First-principles data

* FeCsO2 (P2_12_12_1, #19): r²SCAN+rVV10 volume 18 Å³/atom
* AlTi2B2 (Cmmm, #65): r²SCAN volume 11 Å³/atom
* NbCuCl6 (R3, #146): r²SCAN+rVV10 volume 24 Å³/atom
* ZnCdCa (P-6m2, #187): r²SCAN volume 24 Å³/atom
* wolframite-type FeVO4 (P2/c): r²SCAN+rVV10 volume 10 Å³/atom; vs measured: FeVO4 (Cmcm): volume = 11.86 Å³/atom (diffraction)
* Cs2SiTe3 (C2/m, #12): r²SCAN+rVV10 volume 44 Å³/atom
* MoLi2NaF6 (R3, #146): r²SCAN+U volume 11 Å³/atom
* SbCH3Cl2 (P2_1/m, #11): r²SCAN+rVV10 volume 17 Å³/atom
* Ru5U2B4 (Pbam, #55): r²SCAN volume 13 Å³/atom
* ordered ZrMnIn0.5Al0.5 (Cmcm, #63): r²SCAN volume 18 Å³/atom
* VLaNaO4 (P4/nmm, #129): r²SCAN volume 13 Å³/atom
* ReW2VB4 (Pmm2, #25): r²SCAN volume 10 Å³/atom
* Gd3RbO4F2 (P-3, #147): r²SCAN+rVV10 volume 16 Å³/atom
* AlZn2AsTe2 (P3m1, #156): r²SCAN+rVV10 volume 26 Å³/atom
* iron(II) oxide (C2/c, #15): r²SCAN+U volume 10 Å³/atom; vs measured: FeO (R-3m): volume = 10.07 Å³/atom (8 K, diffraction)
* potassium hexafluoroantimonate (P312, #149): HSE06 volume 20 Å³/atom